DFT results

PBEsol predicts that Cr3GaH (Pm-3m) has a calculated band gap of 0.00 eV.
HSE06 gives Sr3Bi2 (R-3c) a calculated band gap of 1.02 eV.
HSE06 predicts that CdIn2SnSe4 (I-42m) has a calculated band gap of 0.25 eV.
HSE06 predicts that PtS (P42/mmc) has a calculated band gap of 1.65 eV. Measurements on it find an optical gap of 0.8 eV (300 K, direct).
HSE06 predicts that LaCuSiS4 (I-4) has a calculated band gap of 1.67 eV.
r²SCAN gives Li2Ca5B2N6 (P2/m) a calculated band gap of 0.71 eV.
DD-r²SCANH with spin-orbit coupling predicts that Na2ThF6 (P321) has a calculated band gap of 12.20 eV.
r²SCAN+rVV10 predicts that CsMgAlCl6 (F-43m) has a calculated band gap of 3.21 eV.
r²SCAN predicts that Li2GeSi (I-4) has a calculated band gap of 0.00 eV.
HSE06 predicts that beta-MgAgSb has a calculated band gap of 0.00 eV. Experimentally, MgAgSb (I-4c2) has a band gap of 0.16 eV (estimate from experiment).
r²SCAN gives B5P3S3 (Pmm2) a calculated band gap of 0.80 eV.
r²SCAN predicts that TaRe3 (Pm-3m) (non-spin-polarized) has a calculated band gap of 0.00 eV.